Computed values

| compound | space group | system | method | remark | result | measured |
|---|---|---|---|---|---|---|
| Ir2Na | Fd-3m | - | PET-MAD-S 1.6 (machine-learned potential) | - | lowest Γ-point phonon frequency excluding acoustic modes (imaginary reported as negative) -73.23 cm-1 | - |
| RhPtW | P4/nmm | keeping the WPtCu lattice | PET-OMat-S (machine-learned potential) | - | lowest Γ-point phonon frequency excluding acoustic modes (imaginary reported as negative) 56.46 cm-1 | - |
| CoKO2 | P4/nmm | biaxially strained by +2% in the (001) plane | hybrid DFT (HSE06) | not the ground state; doubtful: two programs disagree under PBEsol | lowest Γ-point phonon frequency excluding acoustic modes (imaginary reported as negative) 102.7 cm-1 | - |
| FeCo2Rh | I-4m2 | at 4 GPa | SevenNet-l3i5 (machine-learned potential) | - | lowest Γ-point phonon frequency excluding acoustic modes (imaginary reported as negative) 92.66 cm-1 | - |
| Sn3CdO4 | Amm2 | on the lattice of Sn3ZnO4 | rVV10 | - | lowest Γ-point phonon frequency excluding acoustic modes (imaginary reported as negative) 64.37 cm-1 | - |
| Sn4NiPd | P4/mmm | at 6 GPa | HSEsol | - | lowest Γ-point phonon frequency excluding acoustic modes (imaginary reported as negative) 85.85 cm-1 | - |
| rhombohedral LaAlO3 | R-3c | -1.5% biaxial strain in the (0001) plane | r2SCAN+D3(BJ)-ATM | - | lowest Γ-point phonon frequency excluding acoustic modes (imaginary reported as negative) -59.16 cm-1; orientationally averaged electronic relative permittivity εr,∞ 4.428; long-wavelength refractive index n∞ averaged over polarisation directions 2.104; extraordinary minus ordinary refractive index -0.006 | unstrained LaAlO3 (R-3c): refractive index = 2 (at 1240 nm, spectroscopic ellipsometry); unstrained LaAlO3 (perovskite, R-3c): electronic permittivity = 4.51 (single crystal, FTIR reflectivity with factorized TO-LO fit) |
| BeBa2N2 | I4/mmm | uniaxial strain ε = -0.75% along [100] | DFT (PBEsol) | - | lowest Γ-point phonon frequency excluding acoustic modes (imaginary reported as negative) 65.55 cm-1 | - |
| CuNi2Mg3 | Cmmm | - | EAM (force field) | - | lowest Γ-point phonon frequency excluding acoustic modes (imaginary reported as negative) -71.26 cm-1 | - |
| La3As2Bi | P-3m1 | - | DFT (r2SCAN) | - | lowest Γ-point phonon frequency excluding acoustic modes (imaginary reported as negative) 67.99 cm-1 | - |
| TiNb2HfC4 | P2/m | - | PET-OMat-S (machine-learned potential) | - | lowest Γ-point phonon frequency excluding acoustic modes (imaginary reported as negative) 139.2 cm-1 | - |
| Al2GeS | I-42d | biaxially strained by -1.5% in the (110) plane | DFT (PBEsol) | - | lowest Γ-point phonon frequency excluding acoustic modes (imaginary reported as negative) 83.02 cm-1 | - |
| MoCs2OBr5 | I4mm | biaxially strained by -3% in the (001) plane | hybrid DFT (HSE06) | - | lowest Γ-point phonon frequency excluding acoustic modes (imaginary reported as negative) 15.18 cm-1 | - |
| Al3Zn2Sn | P4/mmm | - | SOGGA | - | lowest Γ-point phonon frequency excluding acoustic modes (imaginary reported as negative) 17.98 cm-1 | - |
| ZnV4C2Sb | P-6m2 | - | DFT (PBEsol) | - | lowest Γ-point phonon frequency excluding acoustic modes (imaginary reported as negative) 84.92 cm-1; phonon-limited basal-plane resistivity at 300 K 83.69 micro-ohm cm; c-axis electron-phonon resistivity at 300 K 102.4 micro-ohm cm; e-ph coupling constant 0.731; electronic MFP λe (T = 300 K) 1.773 nm | - |
| ZnMg3Si2O8 | Cm | uniaxial strain ε = +1% along [001] | hybrid DFT (HSE06) | - | lowest Γ-point phonon frequency excluding acoustic modes (imaginary reported as negative) 80.28 cm-1 | - |